Simulation summary

According to LDA, Ni3 Zr1 (Pm-3m) has a volume of 12 Å³ per atom. As measured, Ni3 Zr1 (P63/mmc) has a volume of 13.27 Å³/atom (diffraction).
At the PBEsol level, Ba1 Hf1 O6 Sr1 Ti1 (I-4) ((110) in-plane biaxial strain of -1%) shows a volume of 13 Å³ per atom.
At the r2SCAN level, Ba6 Ge1 O10 Si1 (I-42m) ((110) in-plane biaxial strain of +0.5%) shows a volume of 17 Å³ per atom.
At the PBEsol level, Hf1 Mo1 N3 Zr1 (P3m1) shows a volume of 11 Å³ per atom.
According to MEAM (force field), Co2 Mn3 Ni7 (P2/m) ((001) in-plane biaxial strain of +1.6%) has a volume of 11 Å³ per atom.
At the MEAM (force field) level, Co1 Fe1 Ni2 (Pmm2) ((001) in-plane biaxial strain of -3%) shows a volume of 11 Å³ per atom.
According to PBEsol, Cl3 Cu4 I1 (P-43m) has a volume of 21 Å³ per atom.
According to r2SCAN, Al4 Ga3 In1 N8 (Cm) has a volume of 11 Å³ per atom.
According to r2SCAN, Ge1 Si7 (Cm) has a volume of 20 Å³ per atom.
According to PBE, Hf1 O8 Sn2 Zr1 (I-4) has a volume of 12 Å³ per atom.
According to PBEsol, GeBiInS4 (I-4m2) has a volume of 23 Å³ per atom.
According to PET-OMat-S (machine-learned potential), Hg1 Se2 Zn1 (P3m1) has a volume of 27 Å³ per atom.